PBEsol run on NbNiCu2 [P4mm] finished: density of states within about 0.2 eV of the Fermi level = 0.547 states/eV per atom, mean Fermi velocity = 4.499 10⁵ m/s, shear modulus (Hill average) = 55.63 GPa, Young's modulus (Hill average) = 151.8 GPa, elastic constant C11 = 224.6 GPa, elastic constant C12 = 162.3 GPa
r²SCAN+D3(BJ)-ATM+SOC run on Hf₃NbCN₃ [No. 123] finished: density of states within about 0.2 eV of the Fermi level = 0.312 states/eV per atom
TM run on CoPd₇ [No. 225] (remark: doubtful) finished: density of states within about 0.2 eV of the Fermi level = 1.599 states/eV per atom
LDA run on In₃BN₂P₂ [No. 115] finished: density of states within about 0.2 eV of the Fermi level = 0.122 states/eV per atom
TM run on Hf₃S₂Se₂Te₂ [No. 156] finished: density of states within about 0.2 eV of the Fermi level = 0.210 states/eV per atom
r2SCAN run on L21 Rh₂CuSn finished: density of states within about 0.2 eV of the Fermi level = 0.380 states/eV per atom, mean Fermi velocity = 5.365 10⁵ m/s
HSE06 run on Dy₂AsO₂ [No. 139], on the lattice of Sc2AsO2 finished: density of states within about 0.2 eV of the Fermi level = 0.144 states/eV per atom, spin polarisation near the Fermi level = -11.58 %, largest spin moment on one atom = 4.905 μB
r²SCAN+SOC run on CaIrSn [No. 129], +1.5% biaxial strain in the (001) plane finished: density of states within about 0.2 eV of the Fermi level = 0.495 states/eV per atom, energy relative to the unstrained cell = 5.252 meV/atom, mean in-plane stress, positive in tension = 2.371 GPa
PBEsol run on LaMg2Ag4 [I4/mmm], on the lattice of SrMg2Ag4 (remark: doubtful) finished: density of states within about 0.2 eV of the Fermi level = 0.554 states/eV per atom
r2SCAN run on ScZrRh2 [Fm-3m] finished: density of states within about 0.2 eV of the Fermi level = 0.766 states/eV per atom, mean Fermi velocity = 4.501 10⁵ m/s, Drude plasma energy (mean over directions) = 5.663 eV, resistivity times mean free path, ρλ (mean over directions) = 8.415 10⁻¹⁶ Ω m²
optB88-vdW run on ScPt2Ag [P4/mmm] (remark: doubtful) finished: density of states within about 0.2 eV of the Fermi level = 0.318 states/eV per atom, mean Fermi velocity = 4.104 10⁵ m/s
OFR2 run on NbNi₅ [No. 216], at 6 GPa finished: density of states within about 0.2 eV of the Fermi level = 0.722 states/eV per atom
PBEsol run on V₂CO [No. 160] finished: density of states within about 0.2 eV of the Fermi level = 0.683 states/eV per atom, mean Fermi velocity = 3.180 10⁵ m/s, shear modulus (Hill average) = 115.8 GPa, Young's modulus (Hill average) = 298.5 GPa, elastic constant C11 = 419.7 GPa, elastic constant C12 = 54.96 GPa
PBEsol run on δ′-NbN, +1.6% uniaxial strain along [0001] finished: density of states within about 0.2 eV of the Fermi level = 0.204 states/eV per atom, mean Fermi velocity = 4.395 10⁵ m/s, Drude plasma energy (mean over directions) = 3.215 eV, Drude plasma energy (in the basal plane) = 3.017 eV, Drude plasma energy (along c) = 3.579 eV, resistivity times mean free path, ρλ (mean over directions) = 22.94 10⁻¹⁶ Ω m² [measured: NbN (Fm-3m): plasma energy = 7.17 eV (film, 295 K, Drude-Lorentz fit to published optical spectra), plasma energy = 8.89 eV (film, Drude-Lorentz fit to a published dielectric function)]
HSE12s run on Nb₃C [No. 63] finished: density of states within about 0.2 eV of the Fermi level = 0.369 states/eV per atom
sX-LDA run on MgYPdRh [F-43m] finished: density of states within about 0.2 eV of the Fermi level = 0.398 states/eV per atom, mean Fermi velocity = 5.890 10⁵ m/s
PBEsol run on ordered Ba₀.₅Ca₀.₅Ag₂Si₂ [No. 65] finished: density of states within about 0.2 eV of the Fermi level = 0.316 states/eV per atom, shear modulus (Hill average) = 43.43 GPa, Young's modulus (Hill average) = 111.0 GPa, Poisson's ratio (Hill average) = 0.278, longitudinal speed of sound in a polycrystal = 4.823 km/s, transverse speed of sound in a polycrystal = 2.676 km/s
PBEsol run on ordered Hf₀.₅Zr₁.₅CN [No. 47], on the lattice of HfTi3C2N2 finished: density of states within about 0.2 eV of the Fermi level = 0.230 states/eV per atom
rVV10 run on HfSnSe2Te2 [C2/m], +1% biaxial strain in the (100) plane finished: density of states within about 0.2 eV of the Fermi level = 0.460 states/eV per atom, energy relative to the unstrained cell = 1.136 meV/atom, mean in-plane stress, positive in tension = 0.624 GPa
r²SCAN+SOC run on HfMnAu4 [P4/mmm], at 16 GPa finished: density of states within about 0.2 eV of the Fermi level = 0.330 states/eV per atom, largest spin moment on one atom = 4.084 μB, largest orbital moment on one atom, in size = 0.010 μB
rev-vdW-DF2 run on ZrSn₂Se₆ [No. 12] finished: density of states within about 0.2 eV of the Fermi level = 0.204 states/eV per atom
revTPSS run on NiAs-type PtSn [No. 194], +1.6% biaxial strain in the (11-20) plane finished: density of states within about 0.2 eV of the Fermi level = 0.375 states/eV per atom, mean Fermi velocity = 9.553 10⁵ m/s, energy relative to the unstrained cell = 5.130 meV/atom, mean in-plane stress, positive in tension = 2.627 GPa
r2SCAN run on WAu6Sn [P4/mmm] finished: density of states within about 0.2 eV of the Fermi level = 0.572 states/eV per atom
LDA run on Ba₂HfFeO₆ [No. 225] finished: density of states within about 0.2 eV of the Fermi level = 0.354 states/eV per atom, spin polarisation near the Fermi level = -1.43 %, largest spin moment on one atom = 2.766 μB
WC run on Ti₃MgC [No. 221], on the lattice of Ti3AlC finished: density of states within about 0.2 eV of the Fermi level = 0.576 states/eV per atom
MS2 run on CuPd₂Sn [No. 225] finished: density of states within about 0.2 eV of the Fermi level = 0.376 states/eV per atom, mean Fermi velocity = 9.383 10⁵ m/s
WC run on TaAgNiCu [No. 119] finished: density of states within about 0.2 eV of the Fermi level = 1.007 states/eV per atom, mean Fermi velocity = 1.929 10⁵ m/s
r2SCAN run on Pd2InMg [Fm-3m] finished: density of states within about 0.2 eV of the Fermi level = 0.358 states/eV per atom, mean Fermi velocity = 10.14 10⁵ m/s, Drude plasma energy (mean over directions) = 8.007 eV, resistivity times mean free path, ρλ (mean over directions) = 8.321 10⁻¹⁶ Ω m²
rMS-RPBEl run on MoGeO₂ [No. 166], -1% uniaxial strain along [11-20] (remark: doubtful) finished: density of states within about 0.2 eV of the Fermi level = 0.331 states/eV per atom
LDA run on Ni2AgIn3 [Cmmm] finished: density of states within about 0.2 eV of the Fermi level = 0.508 states/eV per atom
HSE06 run on MnCo [No. 221] finished: density of states within about 0.2 eV of the Fermi level = 0.824 states/eV per atom, spin polarisation near the Fermi level = -70.58 %, largest spin moment on one atom = 4.017 μB
r2SCAN run on Ta2VGeSi5 [C2] finished: density of states within about 0.2 eV of the Fermi level = 0.387 states/eV per atom